Calculated properties

| Compound | Symmetry | System | Method | Remark | Result | observed |
|---|---|---|---|---|---|---|
| CdMn3Te4 | P-3m1 | ε_[11-20] = +3%, uniaxial | DFT-PBE | not the ground state | magnetic moment per atom 1.60 μ_B/atom | - |
| ordered In0.5Al0.5N | Pmc21 | +0.8% biaxial strain parallel to (001) | DFT (LDA) | - | V/N 12.6 Å³/atom | - |
| Ti5Pt3Si8 | Pm | - | DFT (LDA) | - | near-Fermi-level density of states (DOS, window half-width ≈ 0.4 eV) 0.537 states/eV per atom | - |
| ordered CdSe0.5Te0.5 | P-4m2 | - | HSEsol | - | calculated VBM–CBM gap 1.24 eV | - |
| PtNi3SiGe3 | Pm | -1.6% biaxial strain parallel to (001) | DFT-PBEsol | - | lattice parameter along the a axis 5.275 Å; cell parameter along the b axis 3.420 Å; c lattice constant 5.945 Å; D_calc 9.556 g/cm^3; mean nearest-neighbor separation 2.343 Å; minimum first-shell distance around Ni 2.295 Å | - |
| ordered CdSe0.25S0.75 | P-43m | - | DFT-PBEsol | doubtful | ⟨ε∞⟩ 7.071; directionally averaged long-wavelength refractive index 2.659 | CdSe0.25S0.75 (alloy, P63mc): refractive index 2.32 (film, transmission) |
| simple cubic As | - | - | SCAN | - | near-Fermi-level density of states (DOS, window half-width ≈ 0.2 eV) 0.408 states/eV per atom; mean Fermi speed 16.49 10⁵ m/s | - |
| monoclinic ferroelectric SnPS3 | - | - | r²SCAN+rVV10 | - | ΔHf -0.50 eV atom⁻¹ | - |
| Ba5FeAl8 | C2/m | - | DFT-PBE | - | lattice parameter along the a axis 10.42 Å; cell parameter along the b axis 6.050 Å; c lattice constant 12.68 Å; lattice angle β of the conventional cell 105.8 degrees | - |
| InGaAlSb3 | P3m1 | +1% biaxial strain parallel to (0001) | PET-OMat-S (machine-learned potential) | - | V/N 32.7 Å³/atom | - |
| CoPt3GeSi3 | Pm | - | DFT-PBE | - | V/N 14.7 Å³/atom | - |
| β-quartz SiO2 | - | +1.2% biaxial strain parallel to (0001) | DFT-PBEsol | - | lattice parameter along the a axis 5.141 Å; c lattice constant 5.478 Å; D_calc 2.387 g/cm^3; mean nearest-neighbor separation 1.619 Å; minimum first-shell distance around O 1.619 Å; longest O–neighbour distance in the first coordination sphere 1.619 Å | unstrained SiO2 (β-quartz, P6222): density 2.53 g/cm³ (high-temperature form); unstrained SiO2 (β-quartz, P6422): a = 5, c = 5.46 Å |